[r²SCAN] triclinic Na4MoN2O2 in P-1, triclinic: volume = 14.8 Å³/atom
[PET-OMat-S (machine-learned potential)] orthorhombic CaAuInGa in Cmc21, orthorhombic: volume = 22.4 Å³/atom
[GGA-PBEsol] orthorhombic ZrTiCoGe in Pmc21, orthorhombic: volume = 15.9 Å³/atom
[GGA-PBEsol] tetragonal MoPbO4 in I41md, tetragonal: volume = 14.1 Å³/atom; vs expt.: MoPbO4 (I41/a): volume 14.88 Å³/atom (diffraction)
[r²SCAN] rhombohedral CaMgAu2 in R-3m, rhombohedral: volume = 22.1 Å³/atom
[SevenNet-0 (machine-learned potential)] orthorhombic Ti3MoCo2Si3 in Amm2, orthorhombic: volume = 13.7 Å³/atom
[GGA-PBEsol] cubic Y2C in Fd-3m, cubic: volume = 22.2 Å³/atom; vs expt.: Y2C (R-3m): volume 22.71 Å³/atom (diffraction)
[Stillinger-Weber (force field)] monoclinic Cd4SeSTe2 in Pm, monoclinic: volume = 29.9 Å³/atom
[GGA-PBEsol] Y2ScGa3O9 in P63: volume = 11.7 Å³/atom
[PET-OMAD-S (machine-learned potential)] triclinic GaB4As2P2Sb in P1, triclinic: volume = 14.9 Å³/atom
[SevenNet-l3i5 (machine-learned potential)] tetragonal InBi in P4/nmm, tetragonal: volume = 31.4 Å³/atom; vs expt.: volume 29.88 Å³/atom (diffraction)
[PET-OMat-S (machine-learned potential)] CaTaGe in P4/nmm: volume = 22.4 Å³/atom
[GGA-PBEsol] hexagonal BaTiBi3 in P63/mmc, hexagonal: volume = 30.4 Å³/atom
[GGA-PBEsol] cubic Nb4InTe4Se4 in F-43m, cubic: volume = 25.8 Å³/atom
[GGA-PBEsol] hexagonal CaAu3Zn3 in P63/m, hexagonal: volume = 17.8 Å³/atom
[GGA-PBEsol] tetragonal Y4Ga2O in I4/mmm, tetragonal: volume = 22.3 Å³/atom
[r²SCAN] tetragonal ZrPdAg in I4mm, tetragonal: volume = 18.0 Å³/atom
[PET-OMat-S (machine-learned potential)] orthorhombic Ti4Cu3Ag3 in Amm2, orthorhombic (remark: not the ground state): volume = 15.8 Å³/atom
[HISS] Co2B in I4/mmm (remark: doubtful): volume = 11.1 Å³/atom; vs expt.: Co2B (I4/mcm): volume 8.85 Å³/atom (diffraction)
[GGA-PBEsol] orthorhombic SrCrMn2F8 in Cmmm, orthorhombic (remark: not the ground state): volume = 14.5 Å³/atom
[SevenNet-l3i5 (machine-learned potential)] rhombohedral Ti3TaC2N2 in R-3m, rhombohedral: volume = 10.2 Å³/atom
[PET-OMat-S (machine-learned potential)] orthorhombic HfNiGe in Pnma, orthorhombic: volume = 15.4 Å³/atom
[PET-MAD-S 1.6 (machine-learned potential)] orthorhombic Ta5Re6Si in Cmmm, orthorhombic: volume = 15.7 Å³/atom
[HSE] cubic Ta3Fe in Pm-3n, cubic: volume = 16.0 Å³/atom
[r2SCAN+rVV10] NaO2Cl in C2/c: volume = 14.2 Å³/atom
[GGA-PBEsol] orthorhombic Pd3CuAu4 in Cmmm, orthorhombic: volume = 15.4 Å³/atom
[r²SCAN] TcPdO4 in P21/c: volume = 10.9 Å³/atom
[GGA-PBEsol] orthorhombic Ba4Cu3AuAs4 in Imm2, orthorhombic: volume = 25.1 Å³/atom
[PET-OMat-S (machine-learned potential)] Li2HfZr3N6 in Cm: volume = 11.9 Å³/atom
[GGA-PBEsol] orthorhombic Mo2Ir5Pt in Amm2, orthorhombic: volume = 14.3 Å³/atom
[r²SCAN] tetragonal NbIr4Al5 in P4/mmm, tetragonal: volume = 14.0 Å³/atom
[GGA-PBEsol] orthorhombic Cu3PS2Se2 in Fmm2, orthorhombic: volume = 18.3 Å³/atom